According to r²SCAN, B5GaN3Sb3 (space group No. 8) has a computed E_gap of 0.0 eV.

According to PBEsol, Ti2MoWPt2Al10 (space group Fmm2) (at 5 GPa) has a DOS within ~0.4 eV of EF of 0.505 states/eV per atom.

At the LDA level, Al4Pt2TiW (space group No. 25) (-3% equibiaxial strain in (001)) shows a DOS within ~0.2 eV of EF of 0.531 states/eV per atom.

According to HSE06, LiGeBiSe3 (space group Cm) has a computed E_gap of 0.7 eV.

According to mTASK, Mg2Cd2Se3Te (space group C2) has a hole conductivity effective mass (directional harmonic mean) of 0.541 m₀.

At the DSH level, NaLi2CrF6 (space group R-3) (on the lattice of NaLi2MoF6) shows a magnetization M of 0.3 μB/atom.

At the PBEsol level, Ag2CoGeSe4 (space group No. 31) (AFM ↑↑↓↓) shows a magnetization M of 0.0 μB/atom.

At the TM level, HfMn4Ti6Zr (space group No. 139) (at 20 gigapascals) (remark: doubtful: the average over energy may be far from the value at the Fermi level itself, and can even change the other way) shows a DOS within ~0.4 eV of EF of 1.088 states/eV per atom.

According to r²SCAN, Cd2Ge3O8 (space group No. 12) (+2.4% [100] uniaxial strain) has a me* of 0.25 m₀.

According to MACE-MPA-0 (machine-learned potential), La2SbS (space group Imma) has a lowest zone-centre optic mode frequency (negative when imaginary) of 50.20 cm⁻¹.

At the SevenNet-l3i5 (machine-learned potential) level, L12 MnPt3 shows a cell volume per atom of 15 A^3/atom. As measured, it has a volume of 14.80 Å³/atom (diffraction).

At the HSE06 level, Al2SeTeZr2 (space group No. 99) (+2% equibiaxial strain in (110)) shows a computed E_gap of 0.0 eV.

According to MACE-MPA-0 (machine-learned potential), Co2Ir (space group No. 164) (+0.8% equibiaxial strain in (0001)) has a strain-induced change in total energy of 2.810 meV per atom and an average in-plane stress (tensile positive) of 4.432 GPa.

At the PBEsol level, MnTiSb2 (space group P-3m1) (on the lattice of MnHfSb2) shows a longitudinal wave velocity of the polycrystalline aggregate of 4.138 km/s, a S-wave velocity of the polycrystalline material of 2.468 km/s and a θD from the mean sound velocity of 293.2 K.

At the optB88-vdW level, Se4Zr5 (space group No. 87) shows a DOS within ~0.2 eV of EF of 0.653 states/eV per atom.

According to r²SCAN, AsGa5N2P2 (space group No. 44) (+2% [010] uniaxial strain) has a hole conductivity effective mass (directional harmonic mean) of 0.202 m₀, a strain-induced change in total energy of 3.411 meV per atom and a σ (uniaxial, tension positive) of 3.283 GPa.

At the r2SCAN50 level, AlClSe (space group No. 59) shows a threshold energy for strong absorption (10 per micrometer) of 6.675 eV, a 589 nm reflectivity of 11.96 %, a refractive index at a wavelength of 589 nm of 2.058, an absorption index k at 589 nm of 0.000, a refractive index at a wavelength of 193 nm of 2.681 and an absorption index k at 193 nm of 0.033.

At the PBEsol level, Ga5MoNiTi (space group No. 25) shows a formation energy of -0.3 eV atom⁻¹.

At the PBEsol level, Ag2HgSe2SiTe2 (space group No. 42) shows a computed E_gap of 0.0 eV.

According to rev-vdW-DF2, Ga2S2Se3 (space group No. 8) has a computed E_gap of 0.9 eV.

According to PET-MAD-S 1.6 (machine-learned potential), AlGa4P3Sb2 (space group No. 44) (remark: without LO-TO splitting) has a highest optical phonon frequency at Γ of 403 cm⁻¹.

According to r²SCAN, Li2MgS4Si (space group No. 82) has a cell volume per atom of 20 A^3/atom.

At the r²SCAN level, Cu3NiRu5 (space group No. 44) (+1% (001) biaxial strain, out-of-plane dimension fixed) shows a mean nearest-neighbour distance of 2.574 Å, a shortest bond length from Ru to its first coordination sphere of 2.567 Å and a maximum distance from Ru to its first-shell neighbors of 2.719 Å.

According to r2SCAN+D3(BJ), Pt3Se6Te2Ti (space group No. 156) has a density ρ of 8.410 g/cm3, a mean nearest-neighbour distance of 2.568 Å, a length of lattice vector a of 3.780 Å, a cell parameter along the c axis of 21.74 Å and an average Ti-site bond length (6 nearest neighbors) of 2.606 Å.